DFT results

compound; space group; case; experimental value; functional; calculated direct band gap [eV]
SiO2; P6222; +3% biaxial strain in the (0001) plane; unstrained SiO2 (P42/mnm): optical gap = 8.75 eV (single crystal, 290 K, optical absorption threshold); PBE0@PBE; 8.439